Crystal; Space group; expt.; Theory; Remark; Bulk elastic modulus [GPa]
Cs2SBr3I3; R3m; -; SevenNet-l3i5+D3(BJ) (machine-learned potential); -; 11
rhombohedral MgZnSi2O6; R3; -; rigid-ion Morse (force field); -; 194
CoNiGeSi; P21/m; -; PET-OMat-S (machine-learned potential); -; 161
monoclinic AlIn3P2AsSb; Pm; -; PET-OMat-S+D3(BJ) (machine-learned potential); -; 57
trigonal Zn6P3BrCl2; P31m; -; PET-OMat-S+D3(BJ) (machine-learned potential); doubtful: the cell is unstable against strain in DFT; 37
cubic K4BrCl3; Im-3m; -; PET-OMat-S (machine-learned potential); -; 18
YMn6Sn3SiGe2; P-6m2; -; MACE-MPA-0 (machine-learned potential); -; 97
monoclinic SnSi5Ge2C4; Pm; -; PET-MAD-S 1.6 (machine-learned potential); -; 111
monoclinic Hf5ZrN6O3; Cm; -; MACE-MPA-0+D3(BJ) (machine-learned potential); -; 192
MoW3O8; P-6m2; -; PET-OMAD-S+D3(BJ) (machine-learned potential); -; 102
trigonal NbVC; P3m1; -; PET-OMat-S (machine-learned potential); -; 207
triclinic CsRbSb4S8; P1; -; PET-MAD-S 1.6+D3(BJ) (machine-learned potential); doubtful: it relaxed to a cell whose proportions differ from the given one's by over 8%; 18
HfTa2Nb3N6; Cm; -; SevenNet-0 (machine-learned potential); -; 306
Li; Fm-3m; Li (Im-3m): bulk modulus = 11.6 GPa (experimental value quoted from Kittel's table); DFT (r2SCAN); -; 13
cubic Sr4TeSe3; Pm-3m; -; DFT (PBE); -; 39
orthorhombic Li2S3; Cmc2_1; -; MACE-MPA-0 (machine-learned potential); -; 18
monoclinic ScInN2; C2/m; -; DFT (PBE); -; 178
InAlO3; R3c; -; DFT (PBEsol); -; 181
hexagonal Hf5ZrN6; P-62m; -; PET-MAD-S 1.6 (machine-learned potential); -; 215
TlInP2; R3m; -; SevenNet-l3i5 (machine-learned potential); -; 45
Mg2SnSiN4; I-4; -; PET-OMAD-S (machine-learned potential); -; 147
SnPb2Si3Ge6; Cm; -; PET-OMAD-S (machine-learned potential); -; 56
SnGe4Si; P3m1; -; DFT (PBEsol); -; 65
orthorhombic FeCu5PtNi; Amm2; -; PET-OMat-S (machine-learned potential); -; 159